Computed values

HSE06@PBE predicts that a RbAuO2(100) slab in No. 63 (4.7-Å-thick slab) has an E_vac − E_CBM of 1.0 eV.

PBE+D3 predicts that a neutral selenium-on-sulfur antisite in Cd2SSe in No. 160 (28-atom cell, chemical potentials of the pure elements) (remark: doubtful: it includes the strain energy of another functional's geometry) has a defect formation energy of 0.2 eV.

PBE gives a Cd2V2O7(110) slab in No. 12 (11.1-Å-thick slab) an ionization potential of 7.2 eV.

PBEsol gives a neutral Mo-on-Ga antisite in Mo2GaC MAX phase in P63/mmc (32-atom cell, from the pure elements) a defect formation energy of 1.7 eV.

PET-OMat-S (machine-learned potential) gives Co2Ni2GeSi3 in Pm a bulk elastic modulus of 168 GPa.

PBE predicts that zirconium incorporated on the indium sublattice (site 2 of 2) in InGaAlN3 in No. 8 (1/6 substitution) has a unit cell dimension a of 12.27 angstrom, a lattice parameter b of 3.297 angstrom, a lattice parameter c of 7.888 angstrom, an avg. dopant–NN distance (4 neighbors) of 2.069 angstrom and a relative change in volume per atom of 0.793 %.

revPBE predicts that carbon incorporated on the nitrogen sublattice (site 3 of 3) in Al5GaN6 in No. 157 (x_C = 5.56%) has a calculated widest DOS gap near the Fermi level E_F of 3.462 eV and a calculated energy gap between occupied and unoccupied states of 0.000 eV.

PBE+D3(BJ) gives WV2MoO10 in No. 81 a unit cell dimension a of 6.588 angstrom, a lattice parameter c of 4.358 angstrom, a density of 4.755 g cm⁻³, a nearest-neighbor distance averaged over all atoms of 1.726 angstrom and an average interlayer spacing of 4.358 angstrom.

PBE predicts that a CoCuSi2(010) slab in No. 31 (10.4-Å-thick slab) has a vacuum work function of 4.7 eV.

PBEsol gives a neutral silicon-on-germanium antisite (site 3 of 5) in SiGe in No. 8 (Si-rich case, periodic cell with 30 atoms) a defect formation energy of 0.0 eV.

When AgRhO2 (R-3m) is measured, a = 3.069, c = 18.591 Å (powder X-ray diffraction). PBE predicts that delafossite AgRhO2 in R-3m has a unit cell dimension a of 3.107 angstrom, a lattice parameter c of 18.84 angstrom, a density of 7.678 g cm⁻³, a nearest-neighbor distance averaged over all atoms of 2.076 angstrom and a minimum nearest-neighbour distance of 2.057 angstrom.

PBEsol predicts that a VCo2NiSi2(010) slab in No. 11 (7.1-Å-thick slab) has a γ_surf of 2.7 J m-2.

Experiment gives bulk Ni (Fm-3m) a band gap of 0 eV (a metal, no gap). revPBE gives the (001) surface of Ni in Fm-3m (10.4 Å film) a calculated E_gap of 0.0 eV.

TPSS gives In2GaAlO6 in No. 146 (remark: doubtful: it includes the strain energy of another functional's geometry) a mixing energy relative to In3AlO6 and Ga3AlO6 in the R3 structure of 5.527 meV per atom.

Experiment gives InSe (layered, R3m) an electron affinity of 4.45 eV (few layers). HSE06@PBE predicts that a 2D form of monoclinic InSe in No. 12 (2-layer stack) has an E_vac − E_CBM of 3.7 eV.

PBE predicts that a CoFe(001) slab in No. 74 (4.0-Å-thick slab) has a net spin moment of 2.3 Bohr magnetons per atom.

PBEsol gives the (11-20) surface of In2GaP2As in P3m1 (6.2 Å film) a γ_surf of 0.7 J m-2.

WC gives a chalcopyrite CuGaTe2(110) slab in No. 122 (6.4-Å-thick slab) an ionization potential of 4.9 eV.

PW91 gives vanadium incorporated on the chromium sublattice in CrB4 in No. 71 (x_V = 25%) a D(E) averaged from about 0.4 eV below to about 0.4 eV above E_F of 0.192 states/eV per atom.

As measured, bulk Li2CO3 (C2/c) has an optical gap of 7.5 eV (roughly, between 7.1 and 7.6 eV by the onset's assumed shape, at 295 K, by reflection electron energy loss spectroscopy). PBEsol gives a monoclinic Li2CO3(001) slab (5.8-Å-thick slab) a calculated minimum direct band gap of 5.392 eV.

PBE predicts that a neutral fluorine vacancy (3-fold site) in MgF2 in No. 74 (simulation box of 24 atoms) has an average outward breathing displacement of the defect's nearest neighbours of 0.026 angstrom and a maximum host-atom displacement of 0.088 angstrom.

PBEsol predicts that GaBAl2As2Sb2 in No. 8 has a formation enthalpy of 0.0 eV per atom.

PBEsol gives a Hg5STe4(100) slab in No. 44 (4.5-Å-thick slab) a γ_surf of 0.1 J m-2.

PBE predicts that the (100) surface of CdZn2S2Se in Imm2 (4.0 Å film) has a γ_surf of 0.3 J m-2.

PBEsol gives Sc3AlInN5 in Imm2 a density of 5.252 g cm⁻³, a nearest-neighbor distance averaged over all atoms of 2.171 angstrom, a unit cell dimension a of 3.126 angstrom, a lattice parameter b of 4.477 angstrom, a lattice parameter c of 15.66 angstrom and an average distance between In and its 6 nearest neighbours of 2.298 angstrom.

r2SCAN gives In5Al2GaTe8 in C2 a formation enthalpy of -0.4 eV per atom.

PET-OMat-S (machine-learned potential) predicts that the neutral xenon interstitial in Na4Br3Cl in No. 123 ((001) biaxial strain ε = +1%, 32-atom cell, relative to the pure elements) has a defect formation energy of 3.1 eV.

LDA predicts that Ge substituting for Al (next to 6 Al and 4 Pt) in Pt2CuAl6 in P-3m1 (16.7% Ge) has a D(E) averaged from about 0.4 eV below to about 0.4 eV above E_F of 0.324 states/eV per atom.

TASK gives MgCdCo4O8 in F-43m an average electron effective mass of 0.99 m_0.

PBE predicts that a Cu3Zn(11-20) slab in No. 166 (7.6-Å-thick slab) (remark: doubtful: it includes the strain energy of another functional's geometry) has a γ_surf of 1.3 J m-2.

Experiment gives Cu0.75Ni0.25 (alloy, Fm-3m) a band gap of 0 eV (metallic, no gap). r2SCAN gives Cu3Ni in Pm-3m a calculated E_gap of 0.0 eV.

PBEsol gives a neutral oxygen vacancy (site 4 of 8) in Ti3GeO8 in No. 8 (36-atom cell, chemical potentials of the pure elements) a defect formation energy of 4.2 eV.